Compound & Space group & Functional & Result & expt. \\
\hline
rutile-type ZnF$_{2}$ & - & HSE06+D3 & ε$_{∞}$ 2.30 & - \\
Ni3TeO6 & R3 & B3LYP & theoretical VBM–CBM gap 3.46 eV & optical gap 2.6 eV (roughly, the onset of strong interband transitions, at 4.2 and 300 K, from optical transmittance, on a single crystal) \\
NaLuS2 & R-3m & HSEsol & volume 21.2 Å^3/atom & volume 21.69 Å³/atom (300 K, diffraction) \\
rhombohedral Bi & R-3m & rev-vdW-DF2 & shear modulus (isotropic average) 15.9 GPa; isotropic Young's modulus 41.3 GPa; aggregate Poisson's ratio 0.298; stiffness matrix element C11 74.2 GPa; stiffness matrix element C12 23.1 GPa; stiffness matrix element C13 23.3 GPa & shear modulus 12 GPa, Young's modulus 31.7 GPa (298 K), Poisson's ratio 0.33 (polycrystal, 295 K), C11 69.3 GPa (4.2 K, ultrasonic pulse echo), C12 24.42 GPa (295 K, quoted from Pace et al.), C13 24.7 GPa (single crystal, ultrasonic pulse echo) \\
rutile FeF2 & P42/mnm & PBE+U & stiffness matrix element C33 148 GPa; stiffness matrix element C44 30.4 GPa; stiffness matrix element C66 70.6 GPa & C33 184 GPa (1.5 K) \\
RTP (RbTiO(PO$_{4}$)) & - & DFT (PBEsol) & lattice constant a 12.958 Å; length of lattice vector b 6.505 Å; c-axis lattice parameter 10.568 Å & a = 12.963, b = 6.503, c = 10.562 Å (293 K, diffraction, on the paper's own axes) \\
orthorhombic MoPt & Pmma & PET-MAD (a learned potential that was trained on r2SCAN), at its own relaxed structure and not DFT's & E$_{f}$ -0.34 eV/atom & - \\
zinc-blende BeSe & F$\bar{4}$3m & OFR2 & volume 17.1 Å^3/atom & - \\